Simulation summary

lead mercury sulfide (PbHgS2) (R3m) / vdW-DF-cx / atomic volume: 30.5 Å³/atom
Ti3CN2 (I4/mmm) / LDA (remark: doubtful: it includes the strain energy of another functional's geometry) / ΔEf: -1.97 eV/atom
c-boron nitride / PBEsol / Hill-averaged Poisson ratio: 0.123 / empirically estimated Vickers hardness: 58.84 GPa / aggregate compressional wave velocity VP: 16.07 km/s / speed of sound (shear waves, polycrystal): 10.54 km/s / Debye temperature ΘD from the average sound velocity: 1905 K; vs observed: Poisson's ratio = 0.15 (cubic), Knoop hardness = 48 GPa (cubic, single crystal), longitudinal speed of sound = 16.365 km/s (cubic, polycrystal, sintered single-phase compact), transverse speed of sound = 11200 m/s (zinc blende, orientational average, inelastic X-ray scattering), Debye temperature = 1860 K (calorimetric, T→0 limit from published cryogenic heat capacities)
magnesium vanadium nitride (Mg4VN4) (P-43m), no spin / PBEsol / lattice parameter along the a axis: 4.770 angstrom / density ρ: 3.123 g/cm3 / mean nearest-neighbor separation: 2.034 angstrom